formula  symmetry  case  theory  remark  result  measured
tetragonal scheelite BiVO4  I41/a  -  r²SCAN  -  calculated density 7.06 g cm⁻³; energy above the convex hull of competing phases -62 meV/atom; atomisation energy per atom 5.17 eV per atom  BiVO4 (pucherite, Pbcn): density = 6.57 g/cm³ (calculated from X-ray cell)
aluminum hafnium nitride AlHf3N5  P-31m, trigonal  (11-20) facet  r²SCAN  -  E_surf 1.40 J/m^2  -
BaLuCuS3  Cmcm  -  r²SCAN  -  calculated density 5.83 g cm⁻³; energy above the convex hull of competing phases -60 meV/atom; atomisation energy per atom 5.14 eV per atom  -
Sr2Ta2O7  P21/c  -  HSE06  -  computed smallest valence-to-conduction band separation at the same k-point 4.53 eV  Sr2Ta2O7 (Cmcm): band gap = 4.5 eV
scandium lead boride Sc3PbB5  R-3m, rhombohedral  -  r²SCAN  -  ΔH_f -0.74 eV per atom  -
mercury cadmium phosphide Hg5Cd11P32  P1, triclinic  -  r²SCANh  -  computed smallest valence-to-conduction band separation at the same k-point 1.11 eV; computed band gap including spin-orbit coupling 1.11 eV; energy above the convex hull of competing phases 12 meV/atom  -
Ti3Mo2SiC4  P63/mmc, hexagonal  (10-12) facet  r²SCAN  -  E_surf 2.37 J/m^2  -
Ag2Cd2P3S9  C2/m, monoclinic  -  HSE06  -  computed smallest valence-to-conduction band separation at the same k-point 2.90 eV; calculated density 3.50 g cm⁻³; energy above the convex hull of competing phases 9 meV/atom  -
Pd4Sn  R-3m  -  r²SCAN  -  ΔH_f -0.40 eV per atom  -
platinum aluminum silicide PtAlSi  F-43m, cubic  -  r²SCAN  -  computed band gap 0.00 eV  -
Li3Ga4SbTe6  R3, rhombohedral  -  r²SCAN  -  V/N 29.7 A^3/atom  -
barium zirconium titanium oxide Ba3Zr2TiO9  P-3m1, trigonal  -  HSE06  -  computed smallest valence-to-conduction band separation at the same k-point 4.29 eV; computed band gap including spin-orbit coupling 4.07 eV; calculated density 6.24 g cm⁻³; energy above the convex hull of competing phases 4 meV/atom  -
RbK2TmV2O8  P-3m1  -  r²SCAN  -  calculated density 4.09 g cm⁻³; energy above the convex hull of competing phases -11 meV/atom  -
Li2Mg2Hg3Al2S9  Cm  -  r²SCAN+rVV10  -  modulus of rigidity 19 GPa; modulus of elasticity 50 GPa  -
Cs11La13N2Se18S5  Pm, monoclinic  -  HSE06  -  computed smallest valence-to-conduction band separation at the same k-point 2.18 eV  -
osmium boride Os2B3  P63/mmc, hexagonal  temperature: 1600  PET-MAD, by classical dynamics  -  mean CLTE, 300 K to 1600 K (MD, universal potential) 6.8 ×10⁻⁶ K⁻¹  -
Ti8O15  C2/m  -  r²SCAN  -  bulk modulus 90 GPa  -
potassium titanium molybdenum sulfide KTi3Mo10S26  P63/m, hexagonal  -  r²SCAN  -  V/N 24.2 A^3/atom  -
platinum sulfide PtS2  R-3m, rhombohedral  -  the study of doping limits (r²SCAN+rVV10, against HSE06's band edges)  -  Fermi-level limit for hole doping, measured upward from the top of the valence band -0.67 eV; E_CBM − E_pin for n-type doping -0.68 eV  -
Fe2Rh3Pd  P4/mmm  -  r²SCAN  -  calculated density 10.76 g cm⁻³; energy above the convex hull of competing phases 94 meV/atom; atomisation energy per atom 5.03 eV per atom; total density of states (TDOS) at E_F 0.67 per eV per atom  -
Bi2O2(SO3)  P1, triclinic  -  r²SCAN+rVV10  -  V/N 14.1 A^3/atom  -
monoclinic Ga2S3  Cc, monoclinic  -  r²SCAN  -  V/N 22.0 A^3/atom  volume = 21.34 Å³/atom (294 K, diffraction)
Na2GaAlO4  I-4  (110) surface  r²SCAN  -  E_surf 1.44 J/m^2  -
Ti2WAl intermetallic  Fm-3m, cubic  -  r²SCAN  -  bulk modulus 166 GPa  -
Be2Si2C3  I-4m2, tetragonal  -  r²SCAN  -  modulus of rigidity 216 GPa; modulus of elasticity 488 GPa  -
samarium nickel germanide SmNiGe  Pnma, orthorhombic  -  r²SCAN  -  V/N 18.4 A^3/atom  -
magnesium zirconium fluoride MgZrF6  P21/c, monoclinic  -  r²SCAN  -  V/N 15.2 A^3/atom  -
Ti3GaAlC2  P3m1  (0001) surface, slab: large  r²SCAN  -  r²SCAN adsorption energy of Cl -1.42 eV; *OH adsorption energy ΔE from r2SCAN -1.26 eV; r²SCAN adsorption energy difference ΔE_Cl − ΔE_OH -0.16 eV  -
cesium thorium selenide Cs2Th2Se5  Cmc21, orthorhombic  (010) facet  r²SCAN+rVV10  perhaps lowered by a distortion  E_surf 0.47 J/m^2  -
magnesium zinc sulfide MgZn4S5  P3m1, trigonal  -  r²SCAN+U, scaled to measurement  -  Mn²⁺ luminescence energy from r2SCAN+U 1.88 eV  -
cubic perovskite BaTiO3  -  (211) facet  r²SCAN+rVV10  -  valence band maximum below the vacuum level 6.23 eV  -
Li5Zr6PtCu24 intermetallic  P-4m2, tetragonal  -  PBEsol  -  magnetic moment per atom 0.00 Bohr magnetons per atom  -